Calculated properties

Task: estimate the GFN1-xTB (tight binding) result for Al4AsP3 (P-43m).
Answer: v$_L$ (polycrystal) 6.628 km s⁻¹, S-wave velocity of the polycrystalline material 3.659 km s⁻¹ and Debye temperature Θ$_D$ from the average sound velocity 437.0 K

Q: What does optB88-vdW give for GaScN2 (P3m1) (on the lattice of GaAlN2)?
A: The calculated band-gap energy is 2.94 eV.

Task: estimate the PBEsol result for antifluorite dilithium oxide (biaxially strained by -1.2% in the (111) plane) (remark: doubtful).
Answer: lattice thermal conductivity at room temperature, averaged over x, y and z 23.71 W m-1 K-1, κ$_L$ (⊥ c, 300 K) 24.47 W m-1 K-1, lattice thermal conductivity κ$_L$ along c at room temperature 22.20 W m-1 K-1 and orientation-averaged phonon thermal conductivity at room temperature for isotopically pure material 24.59 W m-1 K-1

Q: What does PBEsol give for ordered MoSb$_{0.5}$P$_{0.5}$ (No. 187)?
A: The mean atomic volume is 16.5 Å³ per atom.

Task: estimate the PBEsol result for Mo3Al5 (P4/mmm) (remark: doubtful: the cell is unstable against strain in DFT).
Answer: elastic stiffness coefficient c$_{11}$ 176.2 GPa, elastic stiffness coefficient c$_{12}$ 212.8 GPa, elastic stiffness coefficient c$_{13}$ 107.5 GPa, elastic stiffness coefficient c$_{33}$ 255.6 GPa and elastic stiffness coefficient c$_{44}$ 85.11 GPa

Task: estimate the HSE06@PBE result for rock-salt lithium hydride.
Answer: calculated minimum direct band gap 3.977 eV

Task: estimate the PBEsol result for TiRu3 (I4/mmm).
Answer: in-plane ρλ product 5.921 10⁻¹⁶ Ω m² and ρ$_{0λ}$ along c 6.319 10⁻¹⁶ Ω m²

Q: What does PBEsol give for zinc(II) sulfate (No. 82)?
A: The mean atomic volume is 15.2 Å³ per atom.
Experiment gives ZnSO4 (Pnma) a volume of 11.48 Å³/atom (diffraction).